## Au2ZnSnTe4 in I-42m, on the lattice of Ag2ZnSnTe4
PBEsol results
density of states within about 0.2 eV of the Fermi energy: 0.203 states/eV per atom

## MoV in Cmm2, No. 35
r2SCAN results
volumetric mass density: 8.462 g cm⁻³
mean nearest-neighbour distance: 2.585 Å
a: 3.078 Å
b: 4.420 Å
lattice parameter c: 12.71 Å
average V-site bond length (first coordination sphere): 2.772 Å

## SnSrNa2Br6 in R3, No. 146, lattice parameters set to Na2CaSnBr6 values
PBEsol results
ε(0): 9.1

## InSe in C2/m, No. 12, -0.75% equibiaxial strain in (100)
rVV10 results
remark: doubtful: it relaxed to a cell whose proportions differ from the given one's by over 8%
theoretical lowest direct band-gap energy E_dir: 0.933 eV
expt.: unstrained InSe (layered): smallest direct gap = 1.42 eV (optical)

## AlCuSe2 in Pm, No. 6, P = 0.5 GPa
PET-OMAD-S+D3(BJ) (machine-learned potential) results
cell volume per atom: 18.8 Å^3/atom
expt.: AlCuSe2 (I-42d) at ambient pressure: volume = 21.54 Å³/atom (diffraction)

## HfTiNbC3 in I4mm
LDA results
density of states within about 0.2 eV of the Fermi energy: 0.269 states/eV per atom

## Sr2GeN2F2 in P-3m1, No. 164
PET-MAD-S 1.6 (machine-learned potential) results
bulk elastic modulus: 63 GPa

## Mn3Si in P63/mmc, No. 194
r2SCAN results
remark: not the ground state; doubtful
bulk elastic modulus: 132 GPa